Computed values

When In3Al2P5 (alloy, P63mc) is measured, the band gap is 2.23 eV (nanostructure, 300 K, photoluminescence). Calculations on the (010) face of In3Al2P5 (space group C2/m) (thickness t = 3.7 Å) with HSE12+SOC yield a theoretical smallest direct gap of 0.915 eV.